1. orthorhombic Fe3Mn2 [Immm], (001) facet, thickness t = 6.3 Å: GGA-PBE (remark: doubtful) work function 4.21 eV
2. TiN: GGA-PBEsol atomic volume 9.4 A^3/atom [experiment: volume 9.51 Å³/atom (diffraction)]
3. In5GaN6 [P31m]: GGA-PBEsol ρ 6.839 g cm⁻³, mean nearest-neighbour distance 2.067 Å, unit-cell edge length a 6.024 Å, lattice parameter c 5.623 Å, mean separation ⟨d⟩ between indium and its 4 closest neighbors 2.158 Å
4. hexagonal WTaO4 [P-6m2], vanadium replacing Ta, substitution level 1/4: rVV10 (remark: doubtful) largest local magnetic moment (spin contribution) 1.053 Bohr magnetons
5. rhombohedral FeRuBr6 [R3]: rev-vdW-DF2 (remark: doubtful) E_f -0.61 eV per atom
6. tetragonal HfTiCrN3 [I4mm], (110) facet, thickness t = 4.3 Å: GGA-PBEsol DOS within ~0.2 eV of EF 0.391 states/eV per atom, spin polarization near the Fermi level -12.94 %, largest local magnetic moment (spin contribution) 1.447 Bohr magnetons
7. orthorhombic PdPtSi2 [Pmc21], (110) facet, thickness t = 9.2 Å: revPBE work function 4.76 eV
8. monoclinic Al2Ga3In3Sb8 [Cm]: LDA mean separation ⟨d⟩ between gallium and its 4 closest neighbors 2.654 Å, mean separation ⟨d⟩ between indium and its 4 closest neighbors 2.767 Å
9. rhombohedral GeSc2Se2Te2 [R3m], Br(Se) center (3-fold site), substitution level 1/8: LDA DOS within ~0.4 eV of EF 0.305 states/eV per atom
10. MgSiO3 [C2/m], (100) surface, 10.3 Å film: GGA-PBEsol ionization energy 6.54 eV
11. orthorhombic Sn4Sr [Cmcm]: GGA-PBEsol DOS within ~0.4 eV of EF 0.481 states/eV per atom
12. HfPtSe2Te2 [P3m1], neutral Pt vacancy, 24-atom cell, from the pure elements: rVV10 E_form 2.95 eV
13. orthorhombic MoW2Si6 [C222], (001) facet, thickness t = 13.2 Å: LDA (remark: doubtful: it includes the strain energy of another functional's geometry) E_surf 2.31 J/m^2
14. tetragonal TiNbO4 [I-4m2], (100) facet, thickness t = 5.9 Å: GGA-PBE magnetic moment per atom 0.00 μB/atom
15. trigonal ordered In0.75Al0.25P [P3m1], (11-20) facet, thickness t = 8.1 Å: HSE06@PBE computed band gap 2.45 eV [experiment: In0.75Al0.25P (alloy, P63mc): band gap 2.05 eV (nanostructure, 300 K, cathodoluminescence)]
16. gray As [R-3m], (11-20) facet, thickness t = 13.3 Å: GGA-PBEsol (remark: doubtful: it includes the strain energy of another functional's geometry) E_surf 0.79 J/m^2